We ran DFT-PBE on In₂HfZrSi₂ (P3̄m1, #164) and found that its formation enthalpy is 0.0 eV/atom.

When NaLiAs2Se4 (Cm) (-1% uniaxial strain along [010]) is calculated with DFT-PBEsol, the a-axis lattice constant is 5.594 Å, the b-axis length is 5.427 Å, the length of lattice vector c is 11.75 Å, the ρ_calc is 4.624 g/cm3, the mean nearest-neighbour distance is 2.469 Å and the shortest As–neighbor distance in the first coordination shell is 2.332 Å.

When ZrTiCo₂Si₄ (Pm, #6) (+2% biaxial strain in the (100) plane) is calculated with CHGNet 0.3.0 (machine-learned potential), the cell volume per atom is 14 Å^3/atom.

We ran DFT-PBE on Sn₅Ge₃Si₂ (Cm, #8) (-0.5% biaxial strain in the (001) plane) and found that its elastic strain energy is 0.498 meV/atom and its direction-averaged in-plane stress σ_ip (positive for tension) is -0.489 GPa.

Experimentally, CuAu3 (Pm-3m) has a volume of 15.76 Å³/atom (diffraction). We ran DFT-r2SCAN on L12 CuAu₃ and found that its cell volume per atom is 16 Å^3/atom.

We ran PBEsol+U on Cu₂InGaO₄ (P3̄m1, #164) and found that its calculated energy gap is 0.5 eV.

We ran PBE+D3(BJ) on Mo₂SSe₂Te (P3m1, #156) (+0.5% biaxial strain in the (0001) plane) (remark: without LO-TO splitting) and found that its maximum zone-center phonon frequency (no LO-TO splitting) is 415 cm⁻¹.

We ran DFT-PBE on ZnTe (F-43m) (-3% biaxial strain in the (110) plane) and found that its lowest zone-center optical phonon frequency (negative if imaginary) is 174.6 cm⁻¹.

We ran PBE+U on CsCr4O8 (I4/m) and found that its magnetic moment per atom is 0.7 μ_B/atom.

We ran DFT-PBE on Fe₃SnC (Pm3̄m, #221) (remark: doubtful) and found that its electronic density of states near the Fermi level (within about 0.2 eV) is 0.782 states/eV per atom.

When Ru₂CoNi₂Si₁₀ (R3m, #160) is calculated with DFT-PBEsol, the cell volume per atom is 14 Å^3/atom.

When In₂Al₂SbAs₃ (Pm, #6) is calculated with PET-OMat-S (machine-learned potential) (remark: without LO-TO splitting), the maximum zone-center phonon frequency (no LO-TO splitting) is 338 cm⁻¹.

Experimentally, HgTe (zinc blende, F-43m) has a highest zone-centre phonon of 116 cm⁻¹ (film, 1.5 K, resonant Raman scattering). When zincblende HgTe is calculated with DFT-PBEsol (remark: without LO-TO splitting), the maximum zone-center phonon frequency (no LO-TO splitting) is 111 cm⁻¹.

When an ultrathin sheet of BiSb₃S₆ (+0.8% biaxial strain in its plane) is calculated with DFT (LDA), the IP is 6.0 eV.

When NbMoAl6 (P4/mmm) (at 16 GPa) is calculated with r2SCAN+SOC, the calculated energy gap is 0.0 eV.

We ran PBE+U on Bi₃VNbO₉ (P2₁, #4) and found that its formation enthalpy is -2.2 eV/atom.